Calculated properties

Q: What does MS2 give for zinc-blende GaP [F-43m]?
A: The mean atomic volume is 20.7 Å³ per atom.
In the lab, it shows a volume of 20.24 Å³/atom (diffraction).

Q: What does PET-MAD-S 1.6 (machine-learned potential) give for Ti8C5 [R-3m] (-1.5% (0001) biaxial strain)?
A: The mean atomic volume is 12.1 Å³ per atom.

Task: estimate the PBEsol result for tetragonal PTO [P4mm].
Answer: mean atomic volume 12.6 Å³ per atom
In experiments on PbTiO3 (P4mm), the volume is 12.68 Å³/atom (298 K, diffraction).

Q: What does Tersoff (force field) give for silicon dicarbide [P-3m1] (+1% (0001) biaxial strain)?
A: The mean atomic volume is 9.5 Å³ per atom.

Task: estimate the PBE result for LaYCr2O6 [R3] (+1% uniaxial strain parallel to [0001]).
Answer: mean atomic volume 11.6 Å³ per atom

Q: What does LDA give for Ga4TeSeS2 [P3m1]?
A: The mean atomic volume is 23.7 Å³ per atom.

Task: estimate the LDA result for B2 cobalt aluminide [Pm-3m].
Answer: mean atomic volume 10.9 Å³ per atom

Q: What does PET-OMat-S (machine-learned potential) give for CdMnSe2 [C2/m] (+0.5% (010) biaxial strain)?
A: The mean atomic volume is 22.2 Å³ per atom.